Simulation summary

1. PrPt [Pnma]: DFT (LDA) formation energy -1.06 eV per atom; vs observed: PrPt (Cmcm): formation enthalpy = -206.9 kJ/mol, or -1.072 eV/atom (298 K, high temperature calorimetry)
2. Zn3As2 [P42/nmc]: r²SCAN+D4 formation energy -0.21 eV per atom; vs observed: formation enthalpy = -136 kJ/mol
3. ZrSnS3 [Pnma]: DFT (LDA) formation energy -1.17 eV per atom
4. CoSn-type RhPb: r²SCAN+rVV10 volume 20.7 Å³ per atom; vs observed: volume = 20.61 Å³/atom (diffraction)